Simulation summary

[LDA] R8 Ge (R-3), (11-20) surface, 7.5 Å film, hydrogen-capped: E_vac − E_CBM = 3.9 eV
[HSE06] sphalerite (ZnS), (110) surface plane, 11.4 Å thick: E_vac − E_CBM = 3.1 eV [expt.: electron affinity 3.8 eV ((110) face, photoemission ionisation energy minus band gap)]
[PBE] Rh2O3 (R-3c), (0001) surface, 7.0 Å film: E_vac − E_CBM = 4.6 eV
[LDA] CaZrO3 (P3m1, trigonal), (11-20) surface plane, 3.5 Å thick: E_vac − E_CBM = 2.2 eV
[r²SCAN] Ca2Si (Fm-3m, cubic), (111) surface plane, 4.1 Å thick: E_vac − E_CBM = 1.9 eV
[HSEsol] 4H-C, (0001) surface plane, 4.1-Å-thick slab passivated with hydrogen: E_vac − E_CBM = 0.9 eV
[r2SCAN+D3(BJ)] BiSbSeTe2, neutral V_Te (next to 2 Bi and 1 Sb) in a sheet, 20-site supercell (remark: doubtful): E_vac − E_CBM = 4.1 eV
[LDA] Sn2GeSe6 (R-3), sheet, 2 layers: E_vac − E_CBM = 5.8 eV